DFT results

Compound  Space group  Method  Unit cell dimension a [angstrom]  Length of lattice vector b [angstrom]  c lattice constant [angstrom]  Lattice parameter β [degrees]  measured
Tl2TeI6  P21/c  r2SCAN0  7.865  8.555  13.707  124.35  a = 7.765, b = 8.174, c = 13.756 Å (X-ray powder diffraction, on the paper's own axes)